First-principles data

| compound | symmetry | case | functional | remark | volume [Å³ per atom] | experiment |
|---|---|---|---|---|---|---|
| HgMg2SSe2 | P3m1 | - | HSE | - | 26.1 | - |
| Ti2VSn | Ama2 | - | r²SCAN | - | 16.9 | - |
| La2Ge2Se | R-3m | - | PET-OMat-S (machine-learned potential) | - | 26.1 | - |
| Al2Si2O7 | C2/m | - | SevenNet-l3i5 (machine-learned potential) | - | 10.0 | - |
| YTiIrZn | F-43m | - | MACE-MPA-0 (machine-learned potential) | - | 18.3 | - |
| MgAgCu | P4/nmm | - | GGA-PBEsol | doubtful: it relaxed to a cell whose proportions differ from the given one's by over 8% | 15.5 | - |
| Ca2RhAgN | P4/mmm | - | HSE | - | 19.4 | - |
| Be4Te3O | P-43m | - | r2SCAN+rVV10 | - | 17.6 | - |
| omega-elemental iron | - | - | GGA-PBEsol | doubtful | 10.3 | Fe (Im-3m): volume 11.73 Å³/atom (diffraction) |
| PdPtNi2GeSi | P4mm | - | optPBE-vdW | - | 13.6 | - |
| NaLiS | F-43m | - | PET-OMAD-S (machine-learned potential) | - | 19.4 | - |
| NaTe | P63/mmc | - | HSE | - | 32.4 | - |
| HgZnSSe | P3m1 | +3% biaxial strain in the (0001) plane | PET-MAD-S 1.6+D3(BJ) (machine-learned potential) | - | 24.8 | - |
| Ca2NbO4 | I4/mmm | - | HSE | - | 13.4 | - |
| Y3Sc3PtSi2 | P-62m | - | r²SCAN | - | 22.8 | - |
| NaBaAs | F-43m | - | PBEsol+D3(BJ) | - | 32.4 | - |
| ZnSiN2 (zinc silicon nitride) | R-3m | at a pressure of 8 GPa | PET-OMat-S+D3(BJ) (machine-learned potential) | - | 8.3 | - |
| SrSe2 | C2/c | - | DFT-LDA | - | 27.0 | - |
| Cu4Ag4Ge | I4/mmm | - | HSE | - | 15.2 | - |
| Nb4Mo | I4/m | (001)-plane biaxial strain: +0.5% | PET-OMAD-S (machine-learned potential) | - | 17.1 | - |
| PbHgBe2Te4 | P3m1 | - | GGA-PBEsol | - | 29.2 | - |
| SrAl2S4 (strontium thioaluminate) | I422 | - | SG4 | - | 22.7 | - |
| HfCo2B2 | I4/mmm | - | r2SCAN+rVV10 | - | 9.9 | - |
| ordered In0.5Al0.5N | R3m | - | r2SCAN+D3(BJ)+SOC | - | 12.8 | - |
| Mg3PCl3 | Pm-3m | - | BEEF-vdW | - | 20.7 | - |
| Rh3P3I5F | P31m | - | DFT-LDA | - | 23.3 | - |
| α-aluminum trifluoride | - | - | DFT-LDA | - | 10.3 | volume 10.92 Å³/atom (diffraction) |
| L12 PdCu3 | - | at a pressure of 1.5 GPa | MEAM (force field) | - | 11.9 | PdCu3 (Pm-3m) at ambient pressure: volume 12.56 Å³/atom (diffraction) |
| Ti2NbCoIr2Al6 | Amm2 | - | GGA-PBEsol | - | 14.4 | - |
| Sr3Li2Mg2P4 | P-3m1 | - | r²SCAN | - | 22.7 | - |
| Ag2Ga2SeSTe2 | C2 | - | GGA-PBEsol | - | 25.8 | - |
| Li2InRhO4 | P2/m | - | r²SCAN | - | 10.1 | - |